When CdZnGe2P4 (space group I-4) (temperature: 600, bands: hse06, doping: 19) is calculated with r2SCAN's bands fitted to HSE06's (with spin-orbit coupling), the HSE06+SOC band gap of the bands used (negative for band overlap) is 1.85 eV.
We ran r2SCAN on Y3Ir3Al (space group Cmcm) and found that its net magnetic moment μ is 0.00 μ_B/atom.
We ran HSE06 on Cs2PtC2 (space group P-3m1) and found that its average volume per atom is 29.6 Å^3/atom. Experiment gives it a volume of 28.71 Å³/atom (diffraction).
We ran r2SCAN+rVV10 on the (10-17) MgZr2 surface (space group R-3m) and found that its specific surface energy is 1.66 J m-2.
We ran Boltzmann equation in PET-MAD, on a structure that the potential relaxed and DFT didn't on Rb3Se2S (space group P-62m) (temperature: 300) and found that its direction-averaged lattice thermal conductivity at 300 K from the phonon BTE with a machine-learning interatomic potential is 0.84 W/m·K, its lattice contribution to the thermal conductivity at 300 K, maximum over all directions (Boltzmann transport, machine-learnt potential) is 0.86 W/m·K, its lattice thermal conductivity along the least conductive direction at 300 K (BTE, machine-learned potential) is 0.81 W/m·K, its anisotropy factor κ_lat(max)/κ_lat(min) at T = 300 K from the BTE with MLIP force constants is 1.06, its average isotopically pure lattice thermal conductivity at 300 K (BTE, machine-learning potential) is 0.87 W/m·K and its average phonon broadening relative to mode frequency at 300 K from the BTE with a machine-learning force field is 5.00 %.
When CsDyZnTe3 (space group Cmcm) is calculated with Boltzmann equation in r2SCAN, the ratio of coherence conductivity κ_c to total lattice thermal conductivity κ_L at 300 K (BTE with the r2SCAN functional) is 8.30 %, the ratio of maximum to minimum directional lattice thermal conductivity at 300 K from the Boltzmann transport equation with the r2SCAN functional is 4.26, the lowest directional κ_L at 300 K (r2SCAN, phonon BTE) is 0.34 W/m·K, the mean phonon Γ/ω (r2SCAN, 300 K) is 2.7 % and the orientationally averaged κ_lat at 300 K from r2SCAN is 0.872 W/m·K.
When Mg3GaN (space group Pm-3m) is calculated with r2SCAN, the average volume per atom is 15.4 Å^3/atom.
When Fe5Ir (space group Cmmm) is calculated with G₀W₀@PBEsol, the electron lifetime at 2 eV (G0W0 on PBEsol) is 3.8 fs, the PBEsol+G₀W₀ inelastic mean free path (IMFP) of 2 eV electrons is 1.2 nm, the PBEsol+G₀W₀ inelastic mean free path (IMFP) of 5 eV electrons is 1.1 nm, the quasihole lifetime at 2 eV from one-shot GW on top of PBEsol is 3.3 fs, the hole λ_inel (2 eV, G₀W₀ on PBEsol) is 0.8 nm and the PBEsol-based G₀W₀ electron inelastic mean free path ratio (majority over minority spin) at 2 eV is 12.5.
We ran HSE06 on Sr2Cu2ZrSe5 (space group C2/m) and found that its calculated E_g (direct) is 0.98 eV, its volumetric mass density is 5.53 g/cm3 and its energy relative to competing phases is 10 meV atom⁻¹.
We ran r2SCAN, Reuss's bound at 300 K on HfZr4C4 (space group P-1) and found that its bulk modulus in the Reuss approximation at T = 300 K from the r2SCAN meta-GGA is 183.2 GPa.
When the (100) TaCo4Ga3 surface (space group I4/mmm) is calculated with r2SCAN, the specific surface energy is 1.96 J m-2.
We ran r2SCAN on Ba3Cu4As4 (space group C2/m) and found that its ρ(300 K) for 8 nm × 8 nm wire (r2SCAN, SOC-corrected where applicable) is 33.8 μΩ-cm, its electron Drude lifetime τ_D at T = 300 K from r2SCAN, with spin–orbit correction if any is 28.6 fs, its Ziman resistivity ρ_e-ph at T = 77 K (r²SCAN plus SOC correction, if any) is 9.32 μΩ-cm, its ħω_p (r2SCAN, incl. any SOC correction) is 1.87 eV, its temperature coefficient of the phonon-limited resistivity at 300 K (r2SCAN, with any spin-orbit correction) is 0.350 % per K and its ratio of worst-direction to best-direction resistivity in r2SCAN, after any SOC correction is 17.73.
We ran r2SCAN on the (331) surface of Nb6Ni16Si7 (space group Fm-3m) (no spin) and found that its specific surface energy is 2.63 J m-2.
When NiPdTe (space group Pnma) is calculated with r2SCAN+rVV10, from the Fermi surface, the mean plasma frequency is 3.57 eV.
We ran r2SCAN, of the electrons alone, at long wavelengths on hafnium oxysulfide (HfOS) (space group P213) and found that its optical refractive index is 2.554 and its double refraction is 0.000.
We ran r2SCAN+rVV10 on As2Te2S (space group R-3m) and found that its net magnetic moment μ is 0.00 μ_B/atom.
We ran Boltzmann equation in r2SCAN+rVV10, with Pt's mass set to 58.7 on NdPtI (space group P-3m1) (temperature: 300, mass of: Pt, mass: 58.7) and found that its κ_l,avg (300 K, BTE, r2SCAN, mass of one element modified) is 1.93 W/m·K, its largest principal value of the r2SCAN BTE lattice thermal conductivity tensor at 300 K with the mass of one element artificially altered is 2.59 W/m·K, its smallest principal component of the lattice thermal conductivity tensor at 300 K from the Boltzmann transport equation with r²SCAN and a modified mass for one element is 0.61 W/m·K, its lattice thermal conductivity anisotropy κ_max/κ_min at 300 K with one element's mass changed (BTE, r2SCAN) is 4.23, its mean phonon thermal conductivity of the isotopically pure crystal at 300 K from the Boltzmann transport equation in r2SCAN, with the mass of one element altered is 1.94 W/m·K and its average phonon linewidth-to-frequency ratio at 300 K from the r2SCAN Boltzmann transport equation with the mass of one element modified is 2.60 %.
When GaTi3N2 (space group P63/mmc) is calculated with PBEsol, the room-temperature resistivity is 59.4 μΩ-cm.
We ran the Boltzmann equation for a metal (r2SCAN, scaled by Ziman's formula, with PBEsol's spin-orbit correction) on TiTa2C3 (space group Immm) and found that its ρ_ph(77 K) from Ziman's resistivity formula is 1.87 μΩ-cm.
When Bi4Ta2O11 (space group P-1) is calculated with HSE06, the net magnetic moment μ is 0.00 μ_B/atom.
When skutterudite nickel triphosphide is calculated with r2SCAN, the superconducting gap variation across the Fermi surface (r2SCAN, SOC-corrected where applicable) is 35 %, the London penetration depth λ_L in the clean limit is 91 nm, the r2SCAN superconducting coherence length in the clean limit, including any spin-orbit correction is 53 nm, the λ⟨ω²⟩ (r2SCAN, with any SOC correction) is 883 meV² and the Allen-Dynes logarithmic average frequency ω_ln (r2SCAN, any SOC correction included) is 34.8 meV.
We ran r2SCAN on chromic fluoride (CrF3) (space group R-3c) and found that its highest magnetic moment on any atom is 2.38 μB, its net magnetization is 0.00 T and its energy gain of the FM state over the most stable alternative spin configuration is -13 meV per magnetic atom. In the lab, it shows an ordered moment of 3 μB (rhombohedral VF3 type, for Cr, neutron diffraction).
When scheelite-type rubidium perrhenate is calculated with Boltzmann equation in r2SCAN, the ⟨Γ/ω⟩ (phonon BTE, r2SCAN, 300 K) is 11.32 %.
When CdNbO3Cl (space group Pnma) is calculated with r2SCAN+rVV10, without spin-orbit coupling, over all directions, the electron band mass is 0.71 m_e.
We ran r2SCAN on TaNiB (space group Cmcm) and found that its width of the spectral range with hyperbolic behavior is 0.00 eV, its chroma C* is 1, its CIELAB L* is 78, its a* value is 0.00, its yellowness (b*) is 1 and its lowest plasma energy E_p over electric-field directions is 2.11 eV.
When strontium scandate (SrSc2O4) (space group Cmcm) is calculated with r2SCAN, the phononic thermal conductivity κ_ph parallel to the crystallographic a axis at 600 K from the BTE at the r2SCAN level is 5.46 W/m·K, the κ_ph(600 K) parallel to b from the Peierls–Boltzmann equation at the r²SCAN level is 3.49 W/m·K, the c-axis phonon thermal conductivity κ_ph at T = 600 K (Boltzmann transport equation, r²SCAN meta-GGA) is 3.94 W/m·K, the phonon mean free path at which the normalized cumulative κ_L reaches 0.5 (BTE with r2SCAN, T = 600 K) is 11.9 nm, the average lattice thermal conductivity κ_L at 600 K without isotope scattering (Boltzmann transport equation, r2SCAN) is 4.30 W/m·K and the r2SCAN BTE 4ph share of heat-carrying phonon scattering at T = 600 K is 11.0 %.
When Zn2TeS (space group I-42d) (temperature: 600, bands: hse06, carriers: holes, doping: 19) is calculated with AMSET without the carriers' screening of phonons (r2SCAN's bands fitted to HSE06's, with spin-orbit coupling), the hole mobility at 600 K (AMSET) is 14 cm² V⁻¹ s⁻¹, the hole drift mobility along the second-best axis at T = 600 K from AMSET is 12 cm² V⁻¹ s⁻¹, the polar optical phonon (POP) fraction of intrinsic hole scattering at 600 K is 95 %, the Fröhlich scattering rate for holes in the pristine material at 600 K is 142.1 per ps, the hole mobility at p = 10¹⁹ cm⁻³ and 600 K (AMSET) is 12 cm² V⁻¹ s⁻¹ and the AMSET electrical conductivity at 600 K for a hole concentration of 10¹⁹ cm⁻³ is 18 S/cm.
When the (321) Ti6InBi surface (space group Pm-3) is calculated with r2SCAN, the specific surface energy is 1.67 J m-2.
We ran r2SCAN on the (11-26) Zn3Ga2O6 surface (space group R3m) and found that its specific surface energy is 1.21 J m-2.
We ran r2SCAN on InGeO3 (space group P-31m) and found that its average volume per atom is 14.7 Å^3/atom.
We ran Boltzmann equation in r2SCAN on Y2SiS (space group I41/amd) (remark: without scattering by electrons; metallic, and in good metals electrons carry most of the heat; the lattice part leaves out scattering by electrons, so may be too high) and found that its Wiedemann–Franz estimate of the electron thermal conductivity in PBEsol at 300 K is 23.00 W/m·K, its ratio of maximum to minimum directional lattice thermal conductivity at 300 K from the Boltzmann transport equation with the r2SCAN functional is 1.33, its minimum over directions of the r2SCAN lattice thermal conductivity (LTC) at 300 K is 12.17 W/m·K and its κ_l,avg (300 K, phonon BTE, r2SCAN) is 14.87 W/m·K.
When wurtzite-stannite copper cadmium germanium sulfide (space group Pmn21) is calculated with strained cells' stresses (r2SCAN), the P-wave modulus M as provided to AMSET is 116 GPa.